Computed values

Measurements on Si (Fd-3m) find a shear modulus of 67 GPa (diamond, 298 K, in the (111) plane), a Young's modulus of 163 GPa (single crystal, listed for {111} crack plane), a C11 of 165.7 GPa (diamond cubic, single crystal, 300 K, picosecond acoustics phonon imaging), a C12 of 63.9 GPa (diamond cubic, single crystal, 300 K, picosecond acoustics phonon imaging) and a C44 of 79.62 GPa (cubic, single crystal, 298 K). DFT-LDA predicts that diamond cubic Si (Fd-3m) has a modulus of rigidity (Hill average) of 65.83 GPa, a VRH Young's modulus of 161.0 GPa, a stiffness matrix element C11 of 164.0 GPa, a stiffness matrix element C12 of 63.14 GPa and a stiffness matrix element C44 of 78.70 GPa.

MACE-MPA-0 (machine-learned potential) gives CoIr₂NiSi₄ (Pm) a modulus of rigidity (Hill average) of 87.16 GPa, a VRH Young's modulus of 226.1 GPa, a Poisson's ratio (Hill) of 0.297, a longitudinal wave velocity of the polycrystalline aggregate of 5.608 km s⁻¹, an isotropic aggregate VS of 3.014 km s⁻¹ and an elastic Debye temperature θD of 422.9 K.

MACE-MPA-0 (machine-learned potential) gives Cu2BiCl (R3m) a modulus of rigidity (Hill average) of 11.48 GPa, a VRH Young's modulus of 31.88 GPa, a stiffness matrix element C11 of 51.69 GPa, a stiffness matrix element C12 of 41.24 GPa, a stiffness matrix element C13 of 31.31 GPa and a stiffness matrix element C33 of 141.8 GPa.

As measured, GaAs (F-43m) has a shear modulus of 48.8 GPa (zincblende, isotropic polycrystal average), a Young's modulus of 116 GPa, a C11 of 119 GPa (cubic, 298 K), a C12 of 53.8 GPa (zinc blende, 300 K) and a C44 of 59.4 GPa (at room temperature, on a single crystal). DFT-LDA predicts that zinc-blende GaAs (F-43m) has a modulus of rigidity (Hill average) of 45.75 GPa, a VRH Young's modulus of 113.9 GPa, a stiffness matrix element C11 of 116.7 GPa, a stiffness matrix element C12 of 53.36 GPa and a stiffness matrix element C44 of 58.54 GPa.

PET-MAD-S 1.6 (machine-learned potential) gives N₂NbTa (C2) a modulus of rigidity (Hill average) of 171.9 GPa, a VRH Young's modulus of 425.5 GPa, a Poisson's ratio (Hill) of 0.237, a longitudinal wave velocity of the polycrystalline aggregate of 6.761 km s⁻¹, an isotropic aggregate VS of 3.967 km s⁻¹ and an elastic Debye temperature θD of 580.5 K.

Experiment gives CsF (NaCl structure, Fm-3m) a shear modulus of 9.61 GPa (polycrystal, 298 K, Voigt-Reuss-Hill average of single-crystal constants, from single-crystal elastic constants), a Young's modulus of 25.41 GPa (polycrystal, 298 K, Voigt-Reuss-Hill average of single-crystal constants, from single-crystal elastic constants) and a Poisson's ratio of 0.323 (polycrystal, 298 K, Voigt-Reuss-Hill average of single-crystal constants, from single-crystal elastic constants). r2SCAN meta-GGA predicts that CsF (F-43m) has a modulus of rigidity (Hill average) of 1.92 GPa, a VRH Young's modulus of 5.53 GPa, a relative energy (rocksalt phase = 0) of 95.69 meV per atom, a Poisson's ratio (Hill) of 0.444 and a longitudinal wave velocity of the polycrystalline aggregate of 2.312 km s⁻¹.

DFT-LDA predicts that GeSi5 (P3m1) has a modulus of rigidity (Hill average) of 64.43 GPa, a VRH Young's modulus of 157.1 GPa, a stiffness matrix element C11 of 187.1 GPa, a stiffness matrix element C12 of 51.32 GPa and a stiffness matrix element C13 of 41.41 GPa.

As measured, SiC (3C, F-43m) has a Debye temperature of 1200 K (quoted as acoustic-phonon Debye temperature, approximate). As measured, SiC (hexagonal (α)) has a shear modulus of 192 GPa (ceramic, 293 K, high purity, hot-pressed powder). As measured, SiC (phase not stated) has a longitudinal speed of sound of 12200 m/s (ceramic, density 3.1 g/cm3, acoustic microscopy pulse echo) and a transverse speed of sound of 7485 m/s, or 7.485 km/s (ceramic). As measured, SiC (α, P63mc) has a Young's modulus of 466 GPa (ceramic, sintered, Hexoloy) and a Poisson's ratio of 0.19 (ceramic). PET-OMAD-S (machine-learned potential) predicts that silicon carbide (SiC) (Imm2) has a modulus of rigidity (Hill average) of 116.3 GPa, a VRH Young's modulus of 288.1 GPa, a Poisson's ratio (Hill) of 0.238, a longitudinal wave velocity of the polycrystalline aggregate of 10.69 km s⁻¹, an isotropic aggregate VS of 6.264 km s⁻¹ and an elastic Debye temperature θD of 923.3 K.